Computed values

Task: estimate the DFT-r2SCAN result for tetragonal BiIn2Zn2 (P4/mbm).
Answer: volume 23.3 Å³/atom

Q: What does r²SCAN+rVV10 give for C8H15NO6 (P21)?
A: The volume is 7.8 Å³/atom.

Task: estimate the DFT-r2SCAN result for Sc6FeRu5 (Immm).
Answer: volume 16.4 Å³/atom

Q: What does DFT-r2SCAN give for tetragonal MgPd4Sc5 (P4/mmm)?
A: The volume is 19.1 Å³/atom.

Q: What does DFT-r2SCAN give for Rb2K2Sb2O5 (Cm)?
A: The volume is 22.5 Å³/atom.

Task: estimate the DFT-r2SCAN result for Nb8V (I4/mmm).
Answer: volume 17.6 Å³/atom

Q: What does DFT-r2SCAN give for cubic Al2CoPt (Fm-3m)?
A: The volume is 13.2 Å³/atom.

Q: What does r²SCAN+rVV10 give for monoclinic AuBr4Cs (C2/c)?
A: The volume is 35.1 Å³/atom.

Task: estimate the DFT-r2SCAN result for orthorhombic BiF6La (Amm2).
Answer: volume 13.9 Å³/atom

Task: estimate the DFT-r2SCAN result for hexagonal Bi2Hf6V (P-62m).
Answer: volume 22.1 Å³/atom

Task: estimate the r²SCAN+U result for CoRuAsO6 (P-31c).
Answer: volume 10.4 Å³/atom

Task: estimate the r²SCAN+rVV10 result for monoclinic C14H10Au2CuN6 (P2_1/c).
Answer: volume 12.2 Å³/atom

Q: What does r²SCAN+U give for orthorhombic MnCmO3 (Pnma)?
A: The volume is 12.0 Å³/atom.

Q: What does DFT-r2SCAN give for orthorhombic GeTiW (Pnma)?
A: The volume is 15.8 Å³/atom.

Task: estimate the DFT-r2SCAN result for monoclinic CrN5Sr5 (C2/m).
Answer: volume 21.3 Å³/atom

Task: estimate the DFT-r2SCAN result for trigonal As2C2NbV3 (P3m1).
Answer: volume 12.4 Å³/atom

Task: estimate the r²SCAN+rVV10 result for NiSeCl (Pmmn).
Answer: volume 19.2 Å³/atom

Experiment gives C4H2Cl2N2S (P21/c) a volume of 14.52 Å³/atom (100 K, diffraction).
Task: estimate the r²SCAN+rVV10 result for monoclinic C4H2Cl2N2S (P2_1/c).
Answer: volume 14.1 Å³/atom

Q: What does DFT-r2SCAN give for TbYCF2 (P3m1)?
A: The volume is 14.8 Å³/atom.

Q: What does r²SCAN+rVV10 give for monoclinic BrCl5La2 (Pm)?
A: The volume is 27.1 Å³/atom.

Q: What does DFT-r2SCAN give for TaCoB (Pnma)?
A: The volume is 10.8 Å³/atom.

Task: estimate the r²SCAN+rVV10 result for Cs2Cu2ZrS4 (C222).
Answer: volume 25.4 Å³/atom

Experiment gives C4H8CuF2N2O2 (P21/c) a volume of 9.68 Å³/atom (150 K, diffraction).
Q: What does r²SCAN+rVV10 give for monoclinic C4H8CuF2N2O2 (P2_1/c)?
A: The volume is 8.9 Å³/atom.

In experiments on K2PtCl4 (P4/mmm), the volume is 29.23 Å³/atom (diffraction).
Task: estimate the r²SCAN+rVV10 result for tetragonal dipotassium tetrachloroplatinate (P4/mmm).
Answer: volume 28.0 Å³/atom